Computed values

PBE+D3(BJ) run on rhombohedral Sb₂SeTe₂ (R3m), 2D sheet, 1 layer (remark: doubtful) finished: electron affinity = 4.56 eV
PBE run on cubic Ti₃ScN₄ (Pm3̄m) finished: volume = 10.0 Å³ per atom
r²SCAN run on hexagonal MgTe (101̄0) surface (P6₄22), 10.3 Å film finished: surface energy = 0.42 J/m²
PBE0@PBE run on 3R-GaSe, 2D sheet, 3 layers finished: calculated band gap = 2.56 eV [measured: GaSe (R3m): band gap 2.3 eV (film, doped, 3 layers, 77 K, Scanning tunnelling spectroscopy)]
PBEsol run on TaWTe4 (P-6m2) (remark: doubtful: it includes the strain energy of another functional's geometry) finished: formation energy = -0.16 eV per atom
SCAN run on CaF2 (Fm-3m) (remark: doubtful: it includes the strain energy of another functional's geometry) finished: formation energy = -4.23 eV per atom [measured: formation enthalpy -291.5 kcal/mol (298 K)]
r²SCAN run on wurtzite CdSe (P63mc), (10-10) surface, 7.6 Å film finished: mean distance to the nearest neighbour = 2.582 Å, distance between the film's outermost nuclei = 5.546 Å, shortest distance between two atoms = 2.540 Å
PBEsol run on orthorhombic ordered Ta₀.₅Nb₀.₅Sb (100) surface (Imm2), 9.2 Å film finished: surface energy = 1.98 J/m²
r²SCAN+rVV10 run on TiVO4 (P-421m), (100) surface, 9.1 Å film finished: electron affinity = 5.47 eV
LDA run on tetragonal Nb₂Ti₃N₅ (I4/mmm), phosphorus at the nitrogen position (next to 6 Ti), 20% P finished: density of states within about 0.4 eV of the Fermi level = 0.446 states/eV per atom
LDA run on Co2FeAl (Fm-3m) finished: mean Fermi velocity = 4.947 10⁵ m/s, largest spin moment on one atom = 2.605 μB [measured: CoFe0.5Al0.5 (Pm-3m): ordered moment 2.68 μB (film, 10 nm, for Fe, 300 K, XMCD sum rules)]
LDA run on rock-salt NbC, neutral vacant niobium site, 54-atom cell finished: density of states within about 0.4 eV of the Fermi level = 0.338 states/eV per atom